Calculated properties

formula & symmetry & case & functional & remark & result & observed \\
\hline
Ge6S3Se2Te & P3m1 & Al substituting for Ge (site 6 of 6), 5.56% Al & AM05 & - & calculated largest energy gap near the Fermi level 0.263 eV; calculated energy gap between occupied and unoccupied states 0.000 eV & - \\
Zn$_{2}$MgTe$_{3}$ & P3m1 & lanthanum dopant on a magnesium site, 1-in-4 replacement & HSE06 hybrid DFT & - & calculated largest energy gap near the Fermi level 1.803 eV; calculated energy gap between occupied and unoccupied states 0.000 eV & - \\
Al$_{3}$LuO$_{6}$ & R3 & indium dopant on a lutetium site, 1-in-4 replacement & r2SCAN meta-GGA & - & calculated largest energy gap near the Fermi level 5.197 eV; calculated energy gap between occupied and unoccupied states 5.197 eV & - \\
HgMgTe$_{2}$ & R3m & neutral vacant tellurium site (next to 1 Hg and 3 Mg), periodic cell with 28 atoms & r2SCAN meta-GGA & - & calculated largest energy gap near the Fermi level 0.920 eV; calculated energy gap between occupied and unoccupied states 0.920 eV & - \\
Ga$_{3}$AlSb$_{4}$ & P$\bar{4}$3m & - & r2SCAN+D3(BJ) & - & calculated largest energy gap near the Fermi level 0.790 eV; calculated energy gap between occupied and unoccupied states 0.790 eV & - \\
wurtzite AlN & P63mc & neutral Al vacancy, 36-atom cell & DFT (PBEsol) & - & calculated largest energy gap near the Fermi level 3.196 eV; calculated energy gap between occupied and unoccupied states 0.362 eV & undoped AlN (wurtzite, P63mc): band gap 6.2 eV (298 K) \\
PtSnS$_{2}$Se$_{2}$ & Pm & neutral platinum-on-selenium antisite defect (next to 2 Pt and 1 Sn), periodic cell with 24 atoms & DFT-LDA & - & calculated largest energy gap near the Fermi level 0.552 eV; calculated energy gap between occupied and unoccupied states 0.552 eV & - \\
W3Se5S & - & Sb substituting for Se (site 2 of 3) in a sheet, 1 in 20 & SCAN & - & calculated largest energy gap near the Fermi level 1.621 eV; calculated energy gap between occupied and unoccupied states 0.000 eV & - \\
CsNiCl3-type CdCsBr$_{3}$ & - & antimony dopant on a cadmium site, 1-in-6 replacement & SCAN & - & calculated largest energy gap near the Fermi level 3.263 eV; calculated energy gap between occupied and unoccupied states 0.000 eV & undoped CdCsBr3 (P63/mmc): optical gap 4.1 eV (experimental value quoted from earlier work) \\
cuprite Cu$_{2}$O & - & manganese dopant on a copper site, 1-in-16 replacement & HSE06 hybrid DFT & - & calculated largest energy gap near the Fermi level 1.035 eV; calculated energy gap between occupied and unoccupied states 0.497 eV; net spin magnetic moment per cell 4.003 Bohr magnetons; maximum spin magnetic moment on a single atom 4.051 Bohr magnetons & undoped Cu2O (cuprite, Pn-3m): band gap 2.0 eV \\
Ba2CaMoO6 & I4/m & neutral Ba vacancy, 30-atom cell & HSE06 hybrid DFT & - & calculated largest energy gap near the Fermi level 1.714 eV; calculated energy gap between occupied and unoccupied states 1.472 eV; net spin magnetic moment per cell 2 Bohr magnetons; maximum spin magnetic moment on a single atom 0.706 Bohr magnetons & - \\
KSbP$_{2}$S$_{7}$ & C2 & neutral vacant sulfur site (site 1 of 4), periodic cell with 33 atoms & r2SCAN+rVV10 & - & calculated largest energy gap near the Fermi level 2.566 eV; calculated energy gap between occupied and unoccupied states 2.566 eV & - \\
GaAlO3 & R3c & neutral O vacancy, 40-atom cell & DFT (PBEsol) & - & calculated largest energy gap near the Fermi level 2.936 eV; calculated energy gap between occupied and unoccupied states 2.936 eV & GaAlO3 (alloy, R-3c): band gap 6.45 eV (film, XPS energy-loss onset) \\
cristobalite-type BAsO$_{4}$ & I$\bar{4}$ & neutral arsenic-on-boron antisite defect, periodic cell with 30 atoms & GLLB-SC & - & calculated largest energy gap near the Fermi level 4.465 eV; calculated energy gap between occupied and unoccupied states 4.465 eV & - \\
magnesite (MgCO$_{3}$) & R$\bar{3}$c & cobalt dopant on a magnesium site, 1-in-8 replacement & DFT (PBE) & doubtful & calculated largest energy gap near the Fermi level 1.356 eV & - \\
AlGaN$_{2}$ & P3m1 & - & HSE06+D3(BJ) & - & calculated largest energy gap near the Fermi level 4.231 eV; calculated energy gap between occupied and unoccupied states 4.231 eV & - \\
Cd5HgTe6 & P3m1 & neutral Te vacancy (site 1 of 6), 36-atom cell & DFT-LDA & - & calculated largest energy gap near the Fermi level 0.807 eV; calculated energy gap between occupied and unoccupied states 0.807 eV & - \\
pre-perovskite TiPbO$_{3}$ & - & bismuth dopant on a lead site, 1-in-8 replacement & DFT (PBE) & - & calculated largest energy gap near the Fermi level 2.290 eV; calculated energy gap between occupied and unoccupied states 0.000 eV & - \\
Li$_{2}$Na$_{2}$TeSe & R3m & zinc dopant on a sodium site (next to 6 Li, 1 Se and 3 Te), doped with 12.5% zinc & PBE0 & - & calculated largest energy gap near the Fermi level 2.277 eV; calculated energy gap between occupied and unoccupied states 0.000 eV & - \\
Ba2ZrTiO6 & Pmm2 & neutral O interstitial, 40-atom cell & HSE06 hybrid DFT & - & calculated largest energy gap near the Fermi level 3.941 eV; calculated energy gap between occupied and unoccupied states 3.941 eV & undoped Ba2ZrTiO6 (alloy, Pm-3m): band gap 3.3 eV (diffuse reflectance) \\
Ge$_{4}$OS$_{3}$ & Pm & indium dopant on a germanium site (site 2 of 4), doped with 6.25% indium & DFT-LDA & - & calculated largest energy gap near the Fermi level 0.845 eV; calculated energy gap between occupied and unoccupied states 0.000 eV & - \\
cubic TiSrO$_{3}$ & - & - & LAK & - & calculated largest energy gap near the Fermi level 2.503 eV; calculated energy gap between occupied and unoccupied states 2.503 eV & band gap 3.18 eV (cubic perovskite) \\
Na3BiO4 & P2/c & Li substituting for Na (site 3 of 3), 1 in 12 & r2SCAN meta-GGA & - & calculated largest energy gap near the Fermi level 2.596 eV; calculated energy gap between occupied and unoccupied states 1.609 eV & undoped Na3BiO4 (monoclinic, P2/c): band gap 2.61 eV (powder) \\
GaInTe$_{2}$ & - & neutral vacant indium site in a sheet, periodic cell with 36 atoms & DFT (PBEsol) & - & calculated largest energy gap near the Fermi level 0.335 eV; calculated energy gap between occupied and unoccupied states 0.000 eV & - \\